AsBrCaMg (space group Pmm2); DFT (PBE); me* 0.21 m0
FNbSe2 (space group Amm2); vdW-DF-cx; E_form -1.1 eV per atom
AlN2Y (space group P3m1); DFT (PBE); calculated band gap Eg 1.7 eV
CdP2Sn (space group R3m), -1.6% uniaxial strain along [1-100]; PBE+D3(BJ); density of states N(E) averaged over approximately EF ± 0.2 eV 0.123 states/eV per atom
Al6As5P (space group Cm); GFN1-xTB (tight binding); GH 29.27 GPa; Young's modulus (Voigt–Reuss–Hill average) 76.80 GPa; Poisson's ratio (Voigt–Reuss–Hill average) 0.312; HV (empirical estimate) 4.420 GPa; polycrystalline longitudinal sound velocity 5.425 km/s; shear sound speed (polycrystalline) 2.837 km/s
cubic antiperovskite Ca3OPb, +2% uniaxial strain along [110], other dimensions held; AM05 (remark: without LO-TO splitting); maximum zone-center phonon frequency (no LO-TO splitting) 284 cm-1
marcasite FeS2 (space group Pnnm), +2% biaxial strain in the (001) plane; PET-OMAD-S (machine-learned potential); E_strained − E_unstrained 11.62 meV/atom; average in-plane normal stress (+ tensile, − compressive) 6.920 GPa
AgLaO2 (space group R-3m); DFT (LDA); average volume per atom 19 Å3/atom
rutile CoF2, +1.6% biaxial strain in the (001) plane; r²SCAN+rVV10; maximum site-projected spin moment 2.623 μB; E_strained − E_unstrained 2.707 meV/atom; average in-plane normal stress (+ tensile, − compressive) 2.327 GPa [measured: unstrained CoF2 (P42/mnm): ordered moment 2.57 μB (for Co, at a low temperature)]
AsGaInP (space group Pm), -1.2% biaxial strain in the (100) plane; DFT (PBEsol); average volume per atom 24 Å3/atom
Cr2MgO4 (space group I41/amd); revPBE; magnetic moment 0.0 μB/atom
SnGe2Si3N8 (space group Pm); DFT (PBE); cell parameter a 7.926 Å; cell parameter along the b axis 3.068 Å; unit-cell edge length c 8.069 Å; density 4.468 g/cc; ⟨dNN⟩ 1.787 Å; ∠(a, c) of the conventional cell 119.3 °